How well do first-principles methods describe Rb2ZnO2 (P21/c)?

### Volume
| source | value | notes |
|---|---|---|
| r²SCAN | 21.01 Å³/atom | calculated |
| expt. | 21.15 Å³/atom | diffraction |